First-principles data

PET-OMat-S (machine-learned potential) run on Sn3Ge5Si4C4 (Cm) finished: volume per atom = 17.1 Å³ per atom
GGA-PBEsol run on TiVO4 (I-4m2) finished: volume per atom = 11.0 Å³ per atom
LDA run on Ge3Si3N8 (R-3m) finished: volume per atom = 9.1 Å³ per atom
MACE-MPA-0 (machine-learned potential) run on NiAs-type nickel bismuthide (P63/mmc) finished: volume per atom = 19.9 Å³ per atom
SCAN run on Zn8S6SeTe (Cm) finished: volume per atom = 20.7 Å³ per atom
BLYP run on ordered TiSi0.5Ge0.5 (Pmn21) finished: volume per atom = 16.4 Å³ per atom
PET-OMAD-S (machine-learned potential) run on Al2InGaN4 (Cm) finished: volume per atom = 11.9 Å³ per atom
r²SCAN run on ordered Sc0.6In0.4N (C2/m) finished: volume per atom = 12.0 Å³ per atom
r²SCAN run on magnesium arsenide (C2/m) finished: volume per atom = 21.1 Å³ per atom; vs experiment: Mg3As2 (Pn-3m): volume 22.70 Å³/atom (diffraction)
MACE-MPA-0 (machine-learned potential) run on CoNiGeSi (Pmc21) finished: volume per atom = 12.7 Å³ per atom
GGA-PBEsol run on pyrite-type platinum diphosphide (Pa-3) finished: volume per atom = 15.4 Å³ per atom; vs experiment: volume 15.40 Å³/atom (diffraction)
SevenNet-0 (machine-learned potential) run on Cs4Pb2SnGeI12 (Pm) finished: volume per atom = 47.5 Å³ per atom